{"formula": "MoSSe", "sg": "P3m1", "xc": "PET-OMat-S+D3(BJ) (machine-learned potential)", "V/N [Å³ per atom]": 19}
{"formula": "rutile SnO2", "case": "(110) biaxial strain, ε = +2%", "xc": "r2SCAN+SOC", "V/N [Å³ per atom]": 12, "measured": "unstrained SnO2 (P42/mnm): volume 11.91 Å³/atom (diffraction)"}
{"formula": "NbAlO4", "sg": "Imm2", "case": "(001) biaxial strain, ε = +1%", "xc": "GLLB-SC", "remark": "doubtful", "reciprocal of the direction-averaged inverse hole effective mass [m0]": 2.088}
{"formula": "MnRb2F4", "sg": "I4/mmm", "xc": "DFT (PBE)", "remark": "doubtful", "reciprocal of the direction-averaged inverse hole effective mass [m0]": 7.672}
{"formula": "TlLuTe2", "sg": "I4/mcm", "xc": "AM05", "remark": "doubtful: it includes the strain energy of another functional's geometry", "E_f [eV/atom]": -0.7}
{"formula": "HfSi5N8", "sg": "I-4", "xc": "DFT (PBEsol)", "remark": "doubtful", "reciprocal of the direction-averaged inverse hole effective mass [m0]": 1.984}
{"formula": "HgCsAs3O6", "sg": "R3", "xc": "TPSS", "conduction-band effective mass [m0]": 1.02}
{"formula": "TaLi2PO6", "sg": "R3", "xc": "SevenNet-0 (machine-learned potential)", "lowest zone-center optical phonon frequency (negative if imaginary) [cm^-1]": 192.2}
{"formula": "GaSb", "case": "at a pressure of 2 GPa", "xc": "HSE06 hybrid DFT", "remark": "doubtful: the step to a band edge, which was taken from another method's bands, may not hold here", "calculated E_g [eV]": 1.1, "measured": "GaSb (F-43m) at ambient pressure: band gap 0.73 eV (298 K)"}
{"formula": "HfN", "sg": "P63/mmc", "xc": "revPBE", "V/N [Å³ per atom]": 12, "measured": "HfN (Fm-3m): volume 11.53 Å³/atom (diffraction)"}
{"formula": "Sc2YF9", "sg": "Cmmm", "xc": "PET-MAD-S 1.6 (machine-learned potential)", "lowest zone-center optical phonon frequency (negative if imaginary) [cm^-1]": -26.43}
{"formula": "Zn2KBO3Cl2", "sg": "R32", "case": "(0001) biaxial strain, ε = -1.6%", "xc": "PET-OMat-S (machine-learned potential)", "V/N [Å³ per atom]": 21}
{"formula": "ZnMg5O6", "sg": "C2/m", "case": "(010) biaxial strain, ε = -0.75%", "xc": "SevenNet-l3i5 (machine-learned potential)", "E_strain [meV per atom]": 1.064, "mean biaxial stress (tension positive) [GPa]": -2.368}
{"formula": "VSn2S4Se2", "case": "nanosheet", "xc": "DFT (PBE)", "remark": "doubtful", "electron affinity χ [eV]": 5.8}
{"formula": "zinc-blende ZnS", "sg": "F-43m", "xc": "DFT (PBE)", "remark": "without LO-TO splitting", "highest-frequency Γ mode without LO–TO splitting [cm^-1]": 260, "measured": "highest zone-centre phonon 277 cm⁻¹ (Raman scattering at room temperature)"}
{"formula": "beta1-Ni3Si", "xc": "DFT (PBEsol)", "c44 [GPa]": 147.8, "Hill-averaged Poisson ratio": 0.289, "longitudinal acoustic velocity (polycrystalline average) [km/s]": 6.989, "transverse wave speed c_T in a polycrystalline solid [km/s]": 3.810, "Θ_D (elastic) [K]": 580.2}